First-principles data

manganese monogermanide (MnGe) (No. 198), uniaxial strain ∥ [001]: -1.5%
functional: LDA
net magnetization: 0.99 Bohr magnetons per atom
expt.: unstrained MnGe (cubic B20 (FeSi type), P213): saturation moment per atom = 1 μB (ceramic, high-field magnetisation)

CrAu₃ (No. 194), uudd state
functional: WC
net magnetization: 0.00 Bohr magnetons per atom

TiCo3B2 (P6/mmm)
functional: PBEsol+SOC
net magnetization: 0.01 Bohr magnetons per atom

TlVS₂O₈ (No. 12)
functional: PBEsol
net magnetization: 0.17 Bohr magnetons per atom

Co₂Pd₃Ni₄ (No. 12)
functional: PBEsol
net magnetization: 0.82 Bohr magnetons per atom

Ru₂Ir₉Co (No. 123), under biaxial strain of -1% in the (100) plane
functional: optPBE-vdW
remark: doubtful
net magnetization: 0.04 Bohr magnetons per atom

Cs₂LiVI₆ (No. 164), uniaxial strain ∥ [0001]: +1%
functional: MS0
net magnetization: 0.20 Bohr magnetons per atom

PtCo4Ni3 (Pmm2)
functional: PBEsol
net magnetization: 1.13 Bohr magnetons per atom

neodymium tritelluride (NdTe₃) (No. 63)
functional: BEEF-vdW
net magnetization: 0.77 Bohr magnetons per atom

Sr₂FeIr₄Ge₃ (No. 115), uniaxial strain ∥ [110]: +0.75%
functional: MGGAC
net magnetization: 0.36 Bohr magnetons per atom

Co₃Fe₂Pt (No. 156)
functional: HSE06
net magnetization: 2.11 Bohr magnetons per atom

CaMnAsH (P4/nmm), at 5 GPa
functional: v2-sregTM
net magnetization: 0.44 Bohr magnetons per atom

RuCo₃Cu (No. 160)
functional: MS1
net magnetization: 1.06 Bohr magnetons per atom

ZrFe₅B₂ (No. 71), ferromagnetic
functional: r²SCAN
net magnetization: 1.36 Bohr magnetons per atom

MgVO3 (Cmcm), -3% biaxial strain in the (010) plane
functional: WC
net magnetization: 0.20 Bohr magnetons per atom

CoPt3 (Pm-3m), +1.5% uniaxial strain along [110]
functional: BEEF-vdW
remark: doubtful
net magnetization: 0.78 Bohr magnetons per atom
expt.: unstrained Co0.25Pt0.75 (Pm-3m): saturation moment per atom = 0.7 μB